DFT results

We ran DFT-PBE on orthorhombic tantalum(V) oxide (#65) ((001) plane strained biaxially by +3%) and found that its a-axis lattice constant is 3.987 Å, its b lattice parameter is 13.54 Å, its unit-cell parameter c is 3.878 Å, its mass density is 7.007 g cm⁻³, its mean NN distance is 1.979 Å and its smallest first-neighbour distance of oxygen is 1.940 Å. In experiments on unstrained Ta2O5 (phase not stated), the density is 7.8 g/cm³.
When trigonal CNbPbSn (#156) (under an applied pressure of 1 GPa) is calculated with DFT-PBE (remark: doubtful), the a-axis lattice constant is 3.407 Å, the unit-cell parameter c is 8.550 Å, the mass density is 8.324 g cm⁻³, the smallest first-neighbour distance of niobium is 1.972 Å, the longest Nb–X distance (X = first-shell neighbor) is 1.972 Å and the dilatation ΔV/V is -3.085 %.
We ran DFT-PBEsol on monoclinic AlGaO<sub>3</sub> (#8) ((001) plane strained biaxially by -1.5%) and found that its a-axis lattice constant is 11.86 Å, its b lattice parameter is 2.939 Å, its unit-cell parameter c is 5.792 Å, its mass density is 4.904 g cm⁻³, its mean NN distance is 1.821 Å and its smallest first-neighbour distance of gallium is 1.818 Å.
When orthorhombic AsGa<sub>2</sub>Sb (#25) ((001) plane strained biaxially by -1%) is calculated with DFT-PBE, the a-axis lattice constant is 4.195 Å, the b lattice parameter is 12.62 Å, the unit-cell parameter c is 6.005 Å, the mass density is 5.266 g cm⁻³, the mean NN distance is 2.543 Å and the smallest first-neighbour distance of gallium is 2.491 Å.
When Ti3SeS2 (Cm) (+1.6% uniaxial strain along [100]) is calculated with DFT-PBEsol, the a-axis lattice constant is 8.763 Å, the b lattice parameter is 3.251 Å, the unit-cell parameter c is 6.532 Å, the mass density is 5.224 g cm⁻³, the mean NN distance is 2.455 Å and the smallest first-neighbour distance of sulfur is 2.420 Å.
When rhombohedral GaInO<sub>6</sub>Zn<sub>3</sub> (#160) ([0001] axis strained uniaxially by +3%) is calculated with DFT-PBE, the a-axis lattice constant is 3.311 Å, the unit-cell parameter c is 43.31 Å, the mass density is 5.776 g cm⁻³, the mean NN distance is 2.020 Å, the smallest first-neighbour distance of oxygen is 1.911 Å and the longest O–X distance (X = first-shell neighbor) is 2.223 Å.
We ran DFT-PBEsol on KY2AgO4 (C2/m) (-0.8% biaxial strain in the (010) plane) and found that its a-axis lattice constant is 11.69 Å, its b lattice parameter is 3.445 Å, its unit-cell parameter c is 5.919 Å, its mass density is 5.503 g cm⁻³, its mean NN distance is 2.338 Å and its smallest first-neighbour distance of silver is 2.625 Å.
We ran DFT-PBE on AlTaO4 (Cmmm) and found that its a-axis lattice constant is 6.440 Å, its b lattice parameter is 6.589 Å, its unit-cell parameter c is 3.004 Å, its mass density is 7.084 g cm⁻³, its mean NN distance is 1.961 Å and its smallest first-neighbour distance of tantalum is 1.987 Å. As measured, AlTaO4 (alumotantite, Pbcn) has a density of 7.47 g/cm³.
We ran DFT-r2SCAN on orthorhombic Mg<sub>6</sub>SeTe<sub>5</sub> (#65) and found that its a-axis lattice constant is 5.872 Å, its b lattice parameter is 17.65 Å, its unit-cell parameter c is 5.873 Å, its mass density is 4.709 g cm⁻³, its mean NN distance is 2.869 Å and its smallest first-neighbour distance of tellurium is 2.906 Å.
We ran DFT-PBEsol on Sb2O3 (Pccn) (+3% biaxial strain in the (001) plane) and found that its a-axis lattice constant is 5.051 Å, its b lattice parameter is 12.63 Å, its unit-cell parameter c is 5.365 Å, its mass density is 5.658 g cm⁻³, its mean NN distance is 2.018 Å and its smallest first-neighbour distance of antimony is 2.006 Å. Measurements on Sb2O3 (Pccn) find a = 4.911, b = 12.464, c = 5.412 Å (diffraction, on the paper's own axes). Measurements on unstrained Sb2O3 (valentinite, Pccn) find a density of 5.76 g/cm³.
We ran DFT-PBEsol on MnSnTa2O8 (C2/m) (no spin) and found that its a-axis lattice constant is 8.764 Å, its b lattice parameter is 5.720 Å, its unit-cell parameter c is 6.371 Å, its mass density is 6.900 g cm⁻³ and its mean NN distance is 1.883 Å. In the lab, MnSnTa2O8 (wodginite, C2/c) shows a density of 7.69 g/cm³ (single crystal, natural mineral).
We ran DFT-r2SCAN on Cu3AsS4 (Pmn21) (+1.6% biaxial strain in the (001) plane) and found that its a-axis lattice constant is 7.489 Å, its b lattice parameter is 6.506 Å, its unit-cell parameter c is 6.074 Å, its mass density is 4.419 g cm⁻³, its mean NN distance is 2.265 Å and its smallest first-neighbour distance of sulfur is 2.245 Å. Experimentally, Cu3AsS4 (Pmn21) has a = 7.399, b = 6.428, c = 6.145 Å (single crystal, 293 K, single-crystal XRD, on the paper's own axes). Experimentally, unstrained Cu3AsS4 (enargite, Pmn21) has a density of 4.4 g/cm³ (specific gravity).
We ran DFT-PBEsol on orthorhombic Al<sub>6</sub>PdZn (#47) ([100] axis strained uniaxially by -3%) and found that its a-axis lattice constant is 2.775 Å, its b lattice parameter is 5.657 Å, its unit-cell parameter c is 7.775 Å, its mass density is 4.540 g cm⁻³, its mean NN distance is 2.702 Å and its smallest first-neighbour distance of palladium is 2.674 Å.
We ran DFT-PBE on tetragonal trizinc diphosphide ((001) plane strained biaxially by +0.8%) and found that its a-axis lattice constant is 8.190 Å, its unit-cell parameter c is 11.34 Å, its mass density is 4.507 g cm⁻³, its mean NN distance is 2.372 Å, its smallest first-neighbour distance of zinc is 2.343 Å and its longest Zn–X distance (X = first-shell neighbor) is 2.632 Å. In experiments on unstrained Zn3P2 (P42/nmc), the density is 4.54 g/cm³ (300 K, X-ray). In experiments on unstrained Zn3P2 (tetragonal, P42/nmc), a = 8.097, c = 11.45 Å.
When hexagonal MoS<sub>4</sub>Zr (#187) is calculated with rev-vdW-DF2, the a-axis lattice constant is 3.355 Å, the unit-cell parameter c is 12.24 Å, the mass density is 4.389 g cm⁻³ and the mean NN distance is 2.495 Å.
We ran DFT-r2SCAN on orthorhombic CdO<sub>2</sub>Zn (#65) and found that its a-axis lattice constant is 7.909 Å, its b lattice parameter is 8.749 Å, its unit-cell parameter c is 3.396 Å, its mass density is 5.930 g cm⁻³ and its mean NN distance is 2.024 Å.
We ran DFT-PBEsol on monoclinic Al<sub>3</sub>InSb<sub>4</sub> (#6) (under an applied pressure of 0.5 GPa) and found that its a-axis lattice constant is 7.236 Å, its b lattice parameter is 4.395 Å, its unit-cell parameter c is 7.607 Å, its mass density is 4.687 g cm⁻³, its mean NN distance is 2.674 Å and its mean bond length between the Sb site and its 4 nearest neighbours is 2.699 Å.
When aragonite-type strontium carbonate is calculated with DFT-PBEsol, the a-axis lattice constant is 5.951 Å, the b lattice parameter is 5.103 Å, the unit-cell parameter c is 8.414 Å, the mass density is 3.838 g cm⁻³ and the mean NN distance is 1.546 Å. Experiment gives it a = 6.023 Å (powder X-ray diffraction, on the paper's own axes) and a density of 3.7 g/cm³ (strontianite).
We ran DFT-PBE on an atomically thin sheet of tungsten(IV) selenide and found that its a-axis lattice constant is 3.318 Å, its mean NN distance is 2.548 Å, its vertical distance between the top and bottom atoms is 3.361 Å, its smallest first-neighbour distance of selenium is 2.548 Å and its longest Se–X distance (X = first-shell neighbor) is 2.548 Å.
When Hf2Ti3SiCN3 (Imm2) is calculated with DFT-PBEsol, the a-axis lattice constant is 3.136 Å, the b lattice parameter is 4.418 Å, the unit-cell parameter c is 18.15 Å, the mass density is 7.697 g cm⁻³, the mean NN distance is 2.141 Å and the smallest first-neighbour distance of carbon is 2.096 Å.
When hexagonal BaTaTe<sub>3</sub> (#194) is calculated with DFT-PBEsol, the a-axis lattice constant is 7.673 Å, the unit-cell parameter c is 6.093 Å, the mass density is 7.495 g cm⁻³ and the mean NN distance is 2.980 Å.
We ran DFT-PBEsol on rhombohedral AlGaN<sub>2</sub> (#160) ((11-20) plane strained biaxially by +1%) and found that its a-axis lattice constant is 3.158 Å, its unit-cell parameter c is 15.52 Å, its mass density is 4.669 g cm⁻³, its mean NN distance is 1.915 Å, its smallest first-neighbour distance of nitrogen is 1.902 Å and its longest N–X distance (X = first-shell neighbor) is 1.971 Å.
We ran DFT-PBE on hexagonal Ga<sub>5</sub>Lu<sub>3</sub>Ni (#189) ([0001] axis strained uniaxially by +0.5%) and found that its a-axis lattice constant is 6.781 Å, its unit-cell parameter c is 4.196 Å, its mass density is 9.264 g cm⁻³, its mean NN distance is 2.685 Å, its smallest first-neighbour distance of lutetium is 2.768 Å and its longest Lu–X distance (X = first-shell neighbor) is 3.558 Å.
We ran PBE+D3(BJ) on trigonal AsB<sub>3</sub>Ga<sub>3</sub>N<sub>5</sub> (#156) ((0001) plane strained biaxially by -0.8%) and found that its a-axis lattice constant is 2.779 Å, its unit-cell parameter c is 17.59 Å, its mass density is 5.458 g cm⁻³, its mean NN distance is 1.746 Å, its smallest first-neighbour distance of arsenic is 2.449 Å and its longest As–X distance (X = first-shell neighbor) is 2.449 Å.